## C14 YOs2 in P63/mmc
DFT (PBE) results
heat of formation: -0.30 eV/atom
measured: formation enthalpy = -0.257 eV/atom (powder, direct synthesis calorimetry at 1473 K)